First-principles data

W₃Ge₂Si₄ (space group C2/m), Al-on-Si substitution (AlSi) (next to 2 Ge, 3 Si and 5 W), 1 in 12 by PBE → a-axis lattice constant 8.676 angstrom, unit cell dimension b 3.267 angstrom, c-axis length 9.825 angstrom, mean dopant-site bond length (CN = 10) 2.677 angstrom, relative change in volume per atom 0.538 %
GeSi3O8 (space group C2) by PBEsol → a-axis lattice constant 7.096 angstrom, unit cell dimension b 7.090 angstrom, c-axis length 6.989 angstrom
rock-salt ScS (space group Fm-3m) by PBE → a-axis lattice constant 5.222 angstrom [observed: a = 5.172 Å (300 K, powder X-ray diffraction)]
tetragonal perovskite SZO by PBE → a-axis lattice constant 5.815 angstrom, c-axis length 8.403 angstrom, mass density 5.303 g cm⁻³, average nearest-neighbor distance 2.210 angstrom, mean separation ⟨d⟩ between zirconium and its 6 closest neighbors 2.106 angstrom [observed: a = 5.85, c = 8.295 Å (tetragonal, high-temperature form, above 900 C), density 5.3 g/cm³ (tetragonal perovskite, 1173 K, theoretical density)]
zirconium trichloride (ZrCl₃) (space group P6₃/mcm), W-on-Zr substitution (WZr), 1 in 6 by PBE+D3(BJ) → a-axis lattice constant 6.306 angstrom, c-axis length 5.885 angstrom, mean dopant-site bond length (CN = 6) 2.464 angstrom, relative change in volume per atom -1.943 %
ordered Mg₀.₂₅Zn₀.₇₅O (space group P3m1), F-on-O substitution (FO) (site 1 of 4), 1 in 16 by PBE → a-axis lattice constant 3.313 angstrom, c-axis length 10.59 angstrom, mean dopant-site bond length (CN = 4) 2.192 angstrom, relative change in volume per atom 1.898 %
ordered Cd₀.₇₅Hg₀.₂₅Te (space group R3m), Se-on-Te substitution (SeTe) (site 1 of 4), 1 in 16 by PBE → a-axis lattice constant 4.679 angstrom, c-axis length 45.76 angstrom, mean dopant-site bond length (CN = 4) 2.737 angstrom, relative change in volume per atom -1.165 %
O3-sodium cobalt oxide (space group R-3m) by PBE → a-axis lattice constant 2.933 angstrom, c-axis length 15.60 angstrom, mass density 4.883 g cm⁻³, average nearest-neighbor distance 2.053 angstrom, minimum atomic pair distance r_min 1.957 angstrom [observed: a = 2.888, c = 15.599 Å (rhombohedral layered, 300 K, hexagonal setting, powder XRD)]